ordered Cd0.5Zn0.5S (#156)
functional: PBEsol+U
computed band gap E_g: 1.4 eV

ordered HgTe0.5Se0.5 (#115)
functional: PBE0
computed band gap E_g: 0.0 eV

ordered In0.5Ga0.5N (#160)
functional: PBE+D3
remark: doubtful: the gap is so narrow that the bands may be crossed or inverted
computed band gap E_g: 0.1 eV
experimental value: In0.5Ga0.5N (alloy, wurtzite, P63mc): band gap = 1.75 eV (film, 295 K, optical absorption)

AlB2P2As (#119), +1% uniaxial strain along [001]
functional: r2SCAN+D4
computed band gap E_g: 0.8 eV

CuBr (P63mc)
functional: PBEsol
computed band gap E_g: 0.5 eV
experimental value: CuBr (F-43m): band gap = 3.0 eV

rosiaite-type lead metaantimonate, +2% biaxial strain in the (0001) plane, other dimensions held
functional: HSE06@PBE
computed band gap E_g: 2.9 eV
experimental value: unstrained PbSb2O6 (P-31m): band gap = 3.54 eV (powder, UV-vis diffuse reflectance)

indium(III) phosphide, -0.75% uniaxial strain along [001]
functional: HSE06
computed band gap E_g: 1.3 eV
experimental value: unstrained InP (sphalerite, F-43m): band gap = 1.3 eV

2H-tin(IV) sulfide (#164), -1.6% biaxial strain in the (0001) plane
functional: HSE06@PBE
computed band gap E_g: 2.1 eV
experimental value: unstrained SnS2 (CdI2 type, P-3m1): band gap = 2.22 eV (single crystal, 300 K, indirect, allowed transitions, optical absorption)

AlSb (F-43m), +1.5% biaxial strain in the (001) plane
functional: r2SCAN
computed band gap E_g: 1.3 eV
experimental value: unstrained AlSb (zincblende, F-43m): band gap = 1.6 eV (0 K)

cubic cadmium sulphide (#216), +1.2% uniaxial strain along [111]
functional: GW (G₀W₀@PBE)
computed band gap E_g: 1.9 eV
experimental value: unstrained CdS (F-43m): band gap = 2.5 eV

KNO3 (R3m), at 8 GPa
functional: HSE06@PBE
computed band gap E_g: 5.1 eV

aluminum arsenide
functional: PBEsol
computed band gap E_g: 1.3 eV
experimental value: band gap = 2.16 eV (cubic, indirect)

SrGaSiH (P3m1), +1% biaxial strain in the (0001) plane
functional: PBE
computed band gap E_g: 0.4 eV

gallium(III) arsenide
functional: HSE06@PBE
computed band gap E_g: 1.3 eV
experimental value: band gap = 1.4 eV (cubic, 298 K)

antifluorite lithium selenide (#225)
functional: PBE0@PBE
computed band gap E_g: 4.5 eV

cubic antiperovskite K3BrO
functional: PBEsol
computed band gap E_g: 0.9 eV

BeTe (F-43m), at 2 GPa
functional: PBE
computed band gap E_g: 1.9 eV
experimental value: BeTe (zinc blende, F-43m) at ambient pressure: band gap = 2.8 eV (300 K, indirect, optical reflection)

rock-salt tantalum monocarbide (#225), +1.6% biaxial strain in the (001) plane
functional: r2SCAN
computed band gap E_g: 0.0 eV

ordered Mg0.5Zn0.5Ag (#225)
functional: PBEsol
computed band gap E_g: 0.0 eV

LaZn5 (P6/mmm)
functional: LAK
computed band gap E_g: 0.0 eV

TaNbW2 (P4/mmm)
functional: PBEsol
computed band gap E_g: 0.0 eV

B2NP (P-4m2), -0.5% biaxial strain in the (001) plane
functional: PBEsol
computed band gap E_g: 1.0 eV

zinc-blende beryllium sulphide
functional: WC
computed band gap E_g: 2.9 eV
experimental value: band gap = 5.5 eV

B1 magnesium selenide, +1.8% shear strain between [110] and [001]
functional: LDA
computed band gap E_g: 1.6 eV
experimental value: unstrained MgSe (zinc blende, F-43m): band gap = 4.05 eV (300 K)